First-principles data

TiSn₃SSe₇ (P3m1), biaxially strained by -1.5% in the (0001) plane by PBEsol0 => calculated Eg^dir 1.459 eV
ordered CaCd₀.₅Zn₀.₅Se₂ (Pmm2) by DFT-PBEsol => absorption edge at α = 10 μm⁻¹ 2.855 eV, R(589 nm) 21.59 %, optical constant n at 589 nm 2.718, Im(ñ) at 589 nm 0.207, optical constant n at 193 nm 1.724, Im(ñ) at 193 nm 1.651
CO₂ (R3̄m), pressure: 1 GPa by r²SCAN+D3(BJ) => optical transition energy (median) 10.07 eV
In₂B₃NSb₄ (R3m) by SOGGA => ΔHf 0.5 eV atom⁻¹
CaPt2Al (P4/mmm) by DFT (r2SCAN) => K0 126 GPa
Fe₃Co₄Ga (P4/mmm) by DFT-PBEsol => ΔHf -0.1 eV atom⁻¹
C₄H₄O₂ (P2₁) by DFT (LDA) (remark: doubtful) => hole conductivity effective mass (directional harmonic mean) 3.307 m_0
BaCdMnO4 (Fmm2) by HLE16 => net spin moment 0.0 Bohr magnetons per atom
K₂CuAuBr₆ (I4/mmm) by PBEsol+DMFT => maximum dynamically screened moment of a d shell in the paramagnetic state 0.003 Bohr magnetons, max. instantaneous d moment 0.254 Bohr magnetons
Mn₂CuAl₅ (Amm2) by DFT (r2SCAN) => D(E) averaged from about 0.4 eV below to about 0.4 eV above EF 0.336 states/eV per atom, near-EF spin polarization -18.26 %, largest on-site spin moment 2.701 Bohr magnetons
C₂H₉N₄O₄As (Cc) by HSE06+D3 (remark: doubtful) => conduction-band effective mass 2.41 m_0
NbMoCo (Cm), ordered Cm structure by hybrid DFT (HSE06) => D(E) averaged from about 0.4 eV below to about 0.4 eV above EF 0.662 states/eV per atom
TaW₃C₂N₂ (Cm) by PET-MAD-S 1.6 (machine-learned potential) => lowest q = 0 optical phonon frequency ν_opt (minus sign if imaginary) 130.6 1/cm
SrMoO3 (Imma), -1.6% biaxial strain in the (001) plane by PBEsol+DMFT => maximum dynamically screened moment of a d shell in the paramagnetic state 0.486 Bohr magnetons, max. instantaneous d moment 1.760 Bohr magnetons, mass enhancement factor 1.490
Ca2AuZn2 (Immm) by DFT (r2SCAN) => D(E) averaged from about 0.2 eV below to about 0.2 eV above EF 0.571 states/eV per atom
WTaMoCo₅ (Cm) by DFT (r2SCAN) => mean atomic volume 12 Å3/atom
Pu₂O₂S (P3̄m1), +2.4% uniaxial deformation along [0001] by WC => net spin moment 2.0 Bohr magnetons per atom
Ba2SbVN4 (P4mm) by DFT (r2SCAN) => D(E) averaged from about 0.2 eV below to about 0.2 eV above EF 0.248 states/eV per atom
CaIrO3-type MgSiO₃, pressure: 4.5 GPa by rigid-ion Morse (force field) => mean atomic volume 9 Å3/atom; vs expt.: MgSiO3 (Pbca) at ambient pressure: volume 10.39 Å³/atom (diffraction)
C₄H₄I₂ZnN₂ (Imma), pressure: 6 GPa by rVV10 => conduction-band effective mass 0.80 m_0
Sr2HfPtO6 (Fm-3m), at 10 GPa by DFT (r2SCAN) => absorption edge at α = 10 μm⁻¹ 4.530 eV, R(589 nm) 15.52 %, optical constant n at 589 nm 2.300, Im(ñ) at 589 nm 0.000
Ta₇Cr₆ (R3̄m) by MACE-MPA-0 (machine-learned potential) => ΔHf 0.0 eV atom⁻¹
C₁₂H₁₄N₄O₂ (P2₁/c), pressure: 3 GPa by rVV10 => conduction-band effective mass 2.03 m_0
CoMn₂NbO₆ (P1) by hybrid DFT (HSE06) => net spin moment 0.2 Bohr magnetons per atom
SnTa₂TiO₈ (P2/m), pressure: 7.5 GPa by DFT (r2SCAN) => mean atomic volume 11 Å3/atom
RbKS5 (Cm) by MACE-MPA-0 (machine-learned potential) => ΔHf -0.6 eV atom⁻¹
CdI2-type HfS₂, uniaxial strain ∥ [0001]: +2%, transverse dimensions constant by DFT (LDA) => calculated Eg^dir 1.803 eV
In₂GaAs₃ (C2/m), pressure: 4 GPa by PBEsol+D3(BJ) => calculated electronic band gap 0.0 eV
Sc₃Hf₂TaCo₆ (Cmmm) by DFT-PBEsol => speed of sound (longitudinal, polycrystalline) 4.778 km s⁻¹, transverse elastic wave velocity in the polycrystal 2.464 km s⁻¹, Debye temperature from elastic wave velocities 334.5 K
MnPt₃Ni₄ (P4/mmm) by hybrid DFT (HSE06) (remark: not the ground state) => D(E) averaged from about 0.2 eV below to about 0.2 eV above EF 0.370 states/eV per atom, near-EF spin polarization -41.65 %, largest on-site spin moment 3.920 Bohr magnetons
NdNiO₂ (P4/mmm) by DFT (r2SCAN) => net spin moment 1.0 Bohr magnetons per atom
Ga4NPAs2 (P3m1), at 2 GPa by TM => D(E) averaged from about 0.2 eV below to about 0.2 eV above EF 0.076 states/eV per atom